DFT results

According to r2SCAN+rVV10, LiSi2P5 (space group C2/m) has an atomic volume of 20 A^3/atom.
According to DFT (r2SCAN), O<sub>9</sub>Sr<sub>3</sub>Ta<sub>2</sub>Zn (space group P4/mmm) has a magnetic moment per atom of 0.0 Bohr magnetons per atom.
According to DFT (r2SCAN), NaAgWO4 (space group P21) has an E<sub>f</sub> of -1.8 eV/atom.
According to PBE0, Ag<sub>4</sub>I<sub>4</sub>PbS (space group P3m1) has a theoretical band gap E<sub>g</sub> of 2.6 eV.
According to r2SCAN+rVV10, rock salt LuTe (space group Fm-3m) has an E<sub>f</sub> of -1.3 eV/atom.
As measured, HgNa (Cmcm) has a volume of 25.26 Å³/atom (diffraction). At the DFT (r2SCAN) level, HgNa (space group I4/mmm) shows an atomic volume of 25 A^3/atom.
At the hybrid DFT (HSE06) level, O<sub>6</sub>SbSiY (space group P312) shows a theoretical minimum direct band gap of 6.26 eV, a crystal density of 5.37 g/cc and a signed distance to the hull of all other phases (positive above) of 54 meV/atom.
At the DFT (r2SCAN) level, cubic CdO<sub>6</sub>Sr<sub>2</sub>W shows an atomic volume of 14 A^3/atom.